Calculated properties

[r²SCAN] PdSb2 (space group Pa-3), (100) surface: work function = 4.6 eV
[r2SCAN+rVV10] Sc3TaC3 (space group I4132), dilute O solute: heat of solution of O on C's site = -6.72 eV, heat of solution of O on C's site at saturation = 0.29 eV, change of volume by one atom of O on C's site = -2.5 Å³
[r2SCAN+rVV10] Zr5TiMo12O47Se (space group Cm): volume = 16 Å³ per atom
[r²SCAN] CsSc8Ge4N3 (space group P4/mmm): magnetic moment = 0.0 μB per atom
[r2SCAN+DMFT at 600 K with a fixed double counting, paramagnetic] NiPd5 (space group P4/mmm), double counting: fixed, kelvin: 600: paramagnet's gap by DMFT = 0.0 eV, paramagnet's largest lasting local moment along one axis by DMFT = 0.59 μB, largest instantaneous local moment along one axis by DMFT = 1.07 μB
[GW (G0W0 from r2SCAN)] cubic magnesium dioxide, start: r²SCAN: calculated band gap = 8.2 eV; vs experimental value: MgO2 (Pa-3): optical gap = 4.41 eV (nanostructure, UV-Vis absorption)
[r²SCAN] CsGdRu4Si4 (space group P4/mmm): shear modulus = 38 GPa, Young's modulus = 96 GPa
[r²SCAN] Sc4Hf3ZrFe16 (space group Cmm2), (110) surface: work function = 3.5 eV
[r2SCAN+rVV10] ScHfAsP (space group P4/nmm): volume = 19 Å³ per atom
[r²SCAN] Ag2Al6AsP3S4 (space group P2/m): calculated band gap = 2.4 eV
[r²SCAN] FeTiN2 (space group R-3m): shear modulus = 145 GPa, Young's modulus = 366 GPa
[r2SCAN+rVV10] ZnGaAsTe (space group P-3m1): shear modulus = 12 GPa, Young's modulus = 32 GPa